First-principles data

With r2SCAN+rVV10 with HSE06 band edges, we obtain for the Pm-3m Ca3BiN(110)/Fm-3m Na2Te(110) heterojunction a band offset VBM(Ca3BiN) − VBM(Na2Te) of 2.20 eV and a band offset CBM(Ca3BiN) − CBM(Na2Te) of 0.185 eV.
With r2SCAN+rVV10, we obtain for Cmc2_1 ZrGeTe4(010) on a F-43m InSb(110) substrate a work of separation per unit area of 0.192 J/m2, a shortest distance across the interface of 3.06 Å and an interface dipole Δ of 0.276 eV.
Calculations on P-6m2 MoC(10-11) on a P6/mmm Li3N(10-10) substrate with r2SCAN+rVV10 yield a shortest distance across the interface of 2.02 Å and an interface dipole Δ of 2.98 eV.
With HSE06 + SOC, we obtain for the interface of InxAl1−xAs (x = 0.8125) with AlAs1−xSbx (x = 0.625) on a (001) InP substrate a band offset CBM(AlAs0.375Sb0.625) − CBM(In0.8125Al0.1875As) of 0.825 eV, a band offset VBM(In0.8125Al0.1875As) − VBM(AlAs0.375Sb0.625) of -0.163 eV, a calculated band gap Eg of In0.8125Al0.1875As of 0.751 eV and a calculated band gap Eg of AlAs0.375Sb0.625 of 1.41 eV.
Calculations on C2/m NbAs2(10-1) on a Fm-3m CaTe(100) substrate with r2SCAN+rVV10 (remark: this method failed a lab check: work of separation) yield a work of separation per unit area of 0.568 J/m2.
Calculations on a ZrSe2/WSeS heterobilayer with r2SCAN+rVV10 with HSE06 band edges yield a band offset CBM(ZrSe2) − CBM(WSeS) of -0.897 eV.
With r2SCAN, we obtain for brannerite cadmium metavanadate a V/N of 12 Å³ per atom. As measured, CdV2O6 (C2/m) has a volume of 12.01 Å³/atom (diffraction).
With r2SCAN+rVV10, we obtain for P6_3/mmc MoTe2(0001) on an I4/mmm Ba2ZrO4(001) substrate a work of separation per unit area of 0.400 J/m2, a shortest distance across the interface of 3.62 Å and an interface dipole Δ of 0.702 eV.
Calculations on P-6m2 NbN(10-10) on a P2_1/m Zn3Mo2O9(001) substrate with r2SCAN+rVV10 yield a shortest distance across the interface of 2.01 Å and an interface dipole Δ of -0.201 eV.
Calculations on P6_3/mmc BN(0001) on an I-42d CuGaS2(110) substrate, coincidence cell 2 with r2SCAN+rVV10 yield a work of separation per unit area of 0.263 J/m2, a shortest distance across the interface of 3.22 Å and an interface dipole Δ of -0.200 eV.
Calculations on Fm-3m Al(100) on Pca21 ZrO2(100) with r2SCAN+rVV10 with HSE06 band edges (remark: this method failed a lab check: a barrier's change between two metals on one substrate) yield an electron Schottky barrier of 0.975 eV and a hole Schottky barrier of 4.53 eV. Measurements on Al on ZrO2 find a Schottky barrier for electrons of 1.6 eV (film, internal photoemission).
Calculations on rhombohedral Ti5Zn2C3 (space group #166) with r2SCAN yield a formation energy per atom of -0.7 eV/atom.
With r2SCAN+rVV10 with HSE06 band edges, we obtain for the R-3m RbErO2(0001)/P6_3/mmc BN(0001) heterojunction (remark: 4f levels left out) a band offset VBM(RbErO2) − VBM(BN) of 4.50 eV and a band offset CBM(RbErO2) − CBM(BN) of 4.07 eV.
Calculations on I4/mmm MoSi2(001) on a P4_2/mnm MnF2(100) substrate with r2SCAN+rVV10 yield a shortest distance across the interface of 1.65 Å and an interface dipole Δ of -0.510 eV.
Calculations on Al3Pb on amorphous HfO2 with r2SCAN with HSE06 band edges (remark: a learned potential made the glass; doubtful) yield a hole Schottky barrier of 4.42 eV.
Calculations on AsSe2 (space group C2) with r2SCAN+D4 yield a formation energy per atom of -0.1 eV/atom.